Computed values

1. PtSe (#225): LDA (remark: doubtful: it includes the strain energy of another functional's geometry) structural energy difference relative to the P42/m form 189.2 meV/atom
2. Pt2LaZn (P4/mmm): GGA-PBE ΔH_f -0.70 eV/atom
3. In₂GaAlP₄ (#156), P3m1 configuration, 30% heteroatomic pairs: PET-OMAD-S (machine-learned potential) cell volume per atom 22.8 Å³/atom
4. MnP-type NiSi (Pnma), at 2.5 GPa: PET-MAD-S 1.6 (machine-learned potential) cell volume per atom 11.8 Å³/atom; vs experimental value: NiSi (Pnma) at ambient pressure: volume 12.15 Å³/atom (diffraction)
5. sulphur (S) (#152): PBE+D3 (remark: without LO-TO splitting) ω_max(Γ) 472 cm⁻¹; vs experimental value: S (Fddd): highest zone-centre phonon 476.8 cm⁻¹ (vibrational spectroscopy below 20 K)
6. GePbO₂ (#99), at a pressure of 3 GPa: PBE0@PBE calculated band-gap energy 1.93 eV
7. Cs₃La₃Si₂I₄ (#9), (001)-plane biaxial strain: +0.5%: GGA-PBE cell volume per atom 46.4 Å³/atom
8. MnZnO2 (P3m1), spins ferromagnetic: r²SCAN net spin moment 1.25 μ_B/atom